Compound & Symmetry & Case & Functional & Remark & Result & expt. \\
\hline
GeSi$_2$N$_4$ & #6 & -1.5% equibiaxial strain in (001) & HSE06@PBE & - & computed smallest direct gap 5.453 eV & - \\
GeSb$_7$ & #160 & - & MACE-MPA-0 (machine-learned potential) & - & lowest optical phonon at the zone centre (negative if imaginary) 46.53 cm⁻¹ & - \\
GeBi$_4$Te$_7$ & #164 & pressure: 4 GPa & B3LYP & doubtful: the step to a band edge, which was taken from another method's bands, may not hold here & computed smallest direct gap 0.937 eV & GeBi4Te7 (P-3m1) at ambient pressure: band gap 0.21 eV (electrical resistivity) \\
TaW$_2$MoSe$_8$ & #25 & +1% equibiaxial strain in (010) & PBE+D3(BJ) & doubtful & density of states within about 0.4 eV of the Fermi level 0.253 states/eV per atom & - \\
WMoSe$_2$Te$_2$ & #156 & -0.8% [1-100] uniaxial strain & PBE+D3(BJ) & - & mean transverse strain 0.142 % & - \\
TiMo & #65 & +2.25% shear deformation between [100] and [010] & EAM (force field) & doubtful: it relaxed to a cell whose proportions differ from the given one's by over 8% & lowest optical phonon at the zone centre (negative if imaginary) 114.9 cm⁻¹ & - \\
MnP-type NiSi & #62 & uniaxially strained by +1% along [010], zero transverse strain & MS2 & - & density of states within about 0.2 eV of the Fermi level 0.245 states/eV per atom & - \\
Cs$_2$CoSe$_2$ & #72 & - & PBEsol & not the ground state & largest spin moment on one atom 2.128 μB & - \\
GeSc$_2$Se$_2$Te$_2$ & #119 & - & PBEsol & - & lattice constant a 5.588 Å; lattice constant c 11.41 Å; density 5.365 g/cm³; mean distance to the nearest neighbour 2.767 Å; shortest distance from Ge to its first shell of neighbours 2.797 Å; longest distance from Ge to its first shell of neighbours 2.889 Å & - \\
RuRhCo$_2$Al$_4$ & #25 & uniaxially strained by +1.6% along [010], zero transverse strain & PBEsol & - & mean distance to the nearest neighbour 2.486 Å; shortest distance from Rh to its first shell of neighbours 2.512 Å; longest distance from Rh to its first shell of neighbours 2.989 Å & - \\
Sn$_6$SiO$_8$ & #186 & - & HSE06@PBE & - & computed smallest direct gap 2.398 eV & - \\
bcc Cs & - & - & PBEsol & - & volume 108.5 Å³ per atom & volume 111.66 Å³/atom (78 K, diffraction) \\
HfZrSn2S8 & Pm & +1% biaxial strain in the (001) plane & PBE+D3(BJ) & - & longest distance from S to its first shell of neighbours 2.640 Å; strain normal to the (001) plane -0.679 % & - \\
Nb$_3$Te$_4$ & #176 & -2% [1-100] uniaxial strain & PBE & - & volume 26.2 Å³ per atom & unstrained Nb3Te4 (P63/m): volume 25.69 Å³/atom (diffraction) \\
SbTaBr8 & P2/m & - & PBE0@PBE & - & computed band gap 1.82 eV & - \\
fluorite-type CoSi$_2$ & - & +0.75% equibiaxial strain in (001) & PBEsol & without LO-TO splitting & top optical phonon 349 cm⁻¹ & - \\
Hf$_2$HF & #115 & pressure: 6 GPa & PET-OMat-S (machine-learned potential) & - & volume 13.3 Å³ per atom & - \\
NbSnTe$_4$ & #156 & - & LDA & - & density of states within about 0.2 eV of the Fermi level 0.846 states/eV per atom & - \\
ThCu$_2$H$_2$ & #191 & - & SevenNet-0 (machine-learned potential) & without LO-TO splitting & top optical phonon 1045 cm⁻¹ & - \\
Cd$_5$HgTe$_6$ & #12 & - & PBE & - & volume 30.2 Å³ per atom & - \\
ordered Si$_{0.5}$Ge$_{0.5}$C & #187 & - & rev-vdW-DF2 & doubtful & lowest optical phonon at the zone centre (negative if imaginary) 46.40 cm⁻¹ & - \\
ordered In$_{0.5}$Al$_{1.5}$O$_3$ & #146 & - & PBE & - & volume 9.7 Å³ per atom & - \\
SrNbO$_3$ & #127 & -0.8% [001] uniaxial strain & LDA & - & volume 12.6 Å³ per atom & unstrained SrNbO3 (Pnma): volume 13.07 Å³/atom (diffraction) \\
HfZrS2Se2 & - & sheet, +3% biaxial strain in its plane & PBE & doubtful & electron affinity 5.07 eV & - \\